First-principles data

Crystal  Symmetry  Case  expt.  Theory  Remark  Average volume per atom [Å^3/atom]
ordered AgIn<sub>0.25</sub>Ga<sub>0.25</sub>Al<sub>0.5</sub>S<sub>2</sub>  #38  -  -  hybrid DFT (HSE06)  -  22.2
Zr6FeCd5  Immm  -  -  hybrid DFT (HSE06)  -  20.6
Ag<sub>2</sub>ZnGa<sub>2</sub>S<sub>5</sub>  #8  -1.5% equibiaxial strain in (001)  -  PET-MAD-S 1.6 (machine-learned potential)  -  20.8
Ta<sub>6</sub>V<sub>2</sub>Au  #71  -  -  hybrid DFT (HSE06)  -  16.9
SnGe<sub>2</sub>Te<sub>3</sub>  #11  -  -  r2SCAN+rVV10  -  30.2
PF<sub>3</sub>  #40  -0.75% equibiaxial strain in (100)  -  r2SCAN+D3(BJ)  -  16.1
Mg<sub>3</sub>N<sub>2</sub>  #167  -  -  DFT (r2SCAN)  -  11.9
PbMgSe<sub>2</sub>  #26  -  -  DFT (r2SCAN)  -  31.6
TiPtO<sub>4</sub>  #12  -  -  SCAN+rVV10  -  11.5
BiV<sub>2</sub>F<sub>9</sub>  #150  -  -  DFT (r2SCAN)  -  13.9
FeCoB<sub>2</sub>  #38  +3% equibiaxial strain in (100)  -  PET-OMat-S (machine-learned potential)  -  8.1
SrCuNiP<sub>2</sub>  #5  -  -  DFT (PBEsol)  -  15.4
C4H6I2N2Zn  Cmcm  at 0.5 GPa  C4H6I2N2Zn (Cmcm) at ambient pressure: volume 17.37 Å³/atom (220 K, diffraction)  SevenNet-0+D3(BJ) (machine-learned potential)  -  15.1
Rb2Pt3S4  Fmmm  -3% biaxial strain in the (001) plane  unstrained Rb2Pt3S4 (Fmmm): volume 25.59 Å³/atom (diffraction)  DFT (PBEsol)  -  24.0
Pb3CdSe4  I4/mmm  at 6 GPa  -  SG4  -  24.5
NbRh  Cmmm  -  NbRh (P4/mmm): volume 15.38 Å³/atom (diffraction)  PET-MAD-S 1.6 (machine-learned potential)  -  15.8
AgCd<sub>5</sub>  #140  -  -  HSEsol  -  21.3
Hf3Fe4Ga  R-3m  -  -  r2SCAN+rVV10  -  14.1
PbSnS<sub>2</sub>  #38  -  -  rVV10  -  26.1
Lu3CuSnSe7  #173  -  -  MACE-MPA-0 (machine-learned potential)  doubtful  23.7
ordered Ga<sub>0.8</sub>Al<sub>0.2</sub>As<sub>0.2</sub>Sb<sub>0.8</sub>  #44  -  -  DFT (r2SCAN)  -  27.7
TiIr2Al5  I4/mmm  -  -  hybrid DFT (HSE06)  -  14.9
YIn<sub>5</sub>AlN<sub>7</sub>  #160  +2% equibiaxial strain in (0001)  -  DFT (r2SCAN)  -  12.7
Co<sub>2</sub>CuIn<sub>4</sub>  #12  -  -  PET-OMat-S (machine-learned potential)  doubtful: it relaxed to a cell whose proportions differ from the given one's by over 8%  18.6
UIr<sub>2</sub>Ge<sub>2</sub>  #139  +2% equibiaxial strain in (001)  -  DFT (PBEsol)  not the ground state  17.5
In5Ga3Te8  Pm  +1.5% biaxial strain in the (001) plane  -  DFT (LDA)  -  28.0
Nb3WSe6  R3  -  -  DFT (PBEsol)  doubtful: it relaxed to a cell whose proportions differ from the given one's by over 8%  19.7
perovskite LaLuO<sub>3</sub>  -  -  -  DFT (PBEsol)  -  14.4
Sc<sub>8</sub>AsP<sub>3</sub>Se<sub>4</sub>  #166  -  -  r2SCAN+SOC  -  19.8
SrGa<sub>2</sub>As<sub>2</sub>  #194  -  -  DFT (PBEsol)  -  24.0
Ba4PtAu  C2/m  -  -  DFT (r2SCAN)  -  48.2
CaMgTi<sub>4</sub>O<sub>10</sub>  #38  -  -  MACE-MPA-0 (machine-learned potential)  -  14.4